| compound | space group | functional | cell volume per atom [Å³/atom] | measured |
|---|---|---|---|---|
| Li₂CuP₂O₇ | C2/c | r2SCAN+U | 12.2 | - |
| La₃Si₅ | P6̄2c | DFT (r2SCAN) | 23.6 | - |
| ScCo₂Ga₃ | Cmcm | DFT (r2SCAN) | 14.6 | - |
| BaZn₃ | R3̄m | DFT (r2SCAN) | 24.4 | - |
| RbMnTiSe₃ | P2₁/m | r2SCAN+rVV10 | 25.1 | - |
| Cs₄HgSb₂ | R3̄m | r2SCAN+rVV10 | 53.4 | - |
| RuRh₅ | P4/mmm | DFT (r2SCAN) | 13.7 | - |
| Ca4Zn3Sn | R-3m | DFT (r2SCAN) | 25.4 | - |
| Ti6Ni5Rh | C2/m | DFT (r2SCAN) | 13.6 | - |
| Cu₃Zn₂Al₈ | Cmmm | DFT (r2SCAN) | 15.6 | - |
| Na₂HoTmSe₄ | P2/m | r2SCAN+rVV10 | 24.6 | - |
| Hf₅TaC₄ | C2/m | DFT (r2SCAN) | 14.4 | - |
| Na₄CePu₃S₈ | R3̄m | DFT (r2SCAN) | 24.1 | - |
| La₃Pd₂Ag₉ | Immm | DFT (r2SCAN) | 21.5 | - |
| HfTi₂Ni₂Pd₂As₄ | Pm | DFT (r2SCAN) | 16.1 | - |
| Ti₂Ni₂Ga | P4/mbm | DFT (r2SCAN) | 13.7 | - |
| Zn4MnSe5 | P3m1 | DFT (r2SCAN) | 23.2 | - |
| Y₂Ni₄RhGe₃ | P4̄m2 | DFT (r2SCAN) | 15.7 | - |
| SrCa₃Ag | P2₁/m | DFT (r2SCAN) | 39.5 | - |
| LaPt₂B | P6₂22 | DFT (r2SCAN) | 17.8 | volume 17.38 Å³/atom (diffraction) |
| Hf₄GaC₂As | P6̄m2 | DFT (r2SCAN) | 16.0 | - |
| La₈Ru₂C | C2/m | DFT (r2SCAN) | 30.9 | - |
| C10H20N4O6 | P21/c | r2SCAN+rVV10 | 8.1 | volume 8.90 Å³/atom (296 K, diffraction) |
| Mn₂Co₄Sn₂C | I4/mmm | DFT (r2SCAN) | 12.6 | - |